Computed values

C₃H₈ClNO₄ (P2₁/c) by HSE06+D3 => volume 9.1 Å³/atom; vs observed: volume 9.71 Å³/atom (293 K, diffraction)
Rb₂NaCoH₆ (P-3m1) by HSEsol => volume 16.2 Å³/atom
Nb₃RhCo₄Ir₄ (P2/m) by r2SCAN => volume 13.5 Å³/atom
YbRuSe₃ (Pnma) by PBEsol => volume 19.7 Å³/atom
Ag2PbS3 (Cc) by r2SCAN => volume 25.4 Å³/atom
3R-molybdenum diselenide, uniaxial strain ε = -2% along [0001] by rev-vdW-DF2 => volume 20.1 Å³/atom
LuMg2La (Fm-3m) by PBEsol => volume 27.3 Å³/atom
Zn7S5SeTe (R3m), +1% uniaxial strain along [0001] by PET-MAD-S 1.6 (machine-learned potential) => volume 21.3 Å³/atom
CdO (P42/mmc) by r2SCAN => volume 16.2 Å³/atom; vs observed: CdO (Fm-3m): volume 12.94 Å³/atom (diffraction)
HfTa₃Cr₄ (P4/mmm) by PBEsol => volume 14.7 Å³/atom
Ag₇Pb₃ (C2/m), under 5 GPa by HSE06 => volume 19.8 Å³/atom
Y3Co2Sn4 (P-6) by HSE06 => volume 21.3 Å³/atom
MgTa₂O₆ (magnesium tantalate) (P4₂/mnm), uniaxial strain ε = -3% along [110] by HSE06 => volume 11.1 Å³/atom; vs observed: unstrained MgTa2O6 (P42/mnm): volume 11.38 Å³/atom (diffraction)
C6H10N4O (P-1), at 1 GPa by HSE06+D3 => volume 8.8 Å³/atom; vs observed: C6H10N4O (P-1) at ambient pressure: volume 10.34 Å³/atom (123 K, diffraction)
Zr₃Nb₃Ir₂ (Pmm2) by PET-MAD-S 1.6 (machine-learned potential) => volume 18.3 Å³/atom
Ti3Fe2Pd (P4/mmm), +1% biaxial strain in the (001) plane by PBEsol => volume 13.4 Å³/atom
CH₅NS₂ (Pc), under 4 GPa by LDA => volume 9.9 Å³/atom
Ge₂N₂O (Imm2), +1% equibiaxial strain in (100) by LDA => volume 13.5 Å³/atom; vs observed: unstrained Ge2N2O (Cmc21): volume 13.68 Å³/atom (diffraction)
Sc₃P₂Bi (P6₃/mmc) by PBEsol => volume 20.5 Å³/atom
AgCu₅ (R32) by r²SCAN+rVV10 => volume 12.3 Å³/atom
RbNaRhF₆ (P312) by PBEsol => volume 18.2 Å³/atom
CdHg₄S₅ (I-4) by Stillinger-Weber (force field) => volume 25.1 Å³/atom
Nb₃Au (P4/nmm) by HSE12 => volume 17.7 Å³/atom; vs observed: Nb3Au (Pm-3n): volume 17.66 Å³/atom (diffraction)
Ag₂CuPS₄ (Fmm2) by PBEsol => volume 19.3 Å³/atom
Ca2Ti2SnO8 (C2/m), +3% uniaxial strain along [001] by r²SCAN+D3(BJ)-ATM => volume 12.9 Å³/atom
BaMg₂P₂O₈ (P-3) by PBEsol => volume 15.2 Å³/atom
anatase titanium dioxide (I4₁/amd), uniaxial strain ε = -1.5% along [100] by rigid-ion Morse (force field) => volume 11.4 Å³/atom; vs observed: unstrained TiO2 (I41/amd): volume 11.36 Å³/atom (diffraction)
Na₄HgP₂ (R-3m) by r2SCAN => volume 26.0 Å³/atom; vs observed: volume 26.32 Å³/atom (diffraction)
ScTiPbN (P-6m2) by r²SCAN+SOC => volume 16.1 Å³/atom
B2 plutonium monoselenide by SevenNet-l3i5 (machine-learned potential) => volume 23.9 Å³/atom; vs observed: PuSe (Fm-3m): volume 24.05 Å³/atom (diffraction)
C₁₈H₄Cl₄N₄S₄ (P-1), under 1.5 GPa by HSE06+D3 => volume 12.9 Å³/atom; vs observed: C18H4Cl4N4S4 (P-1) at ambient pressure: volume 13.47 Å³/atom (93 K, diffraction)
Ag₂CdSiSe₂Te₂ (Fmm2), +1% equibiaxial strain in (001) by PBEsol => volume 27.9 Å³/atom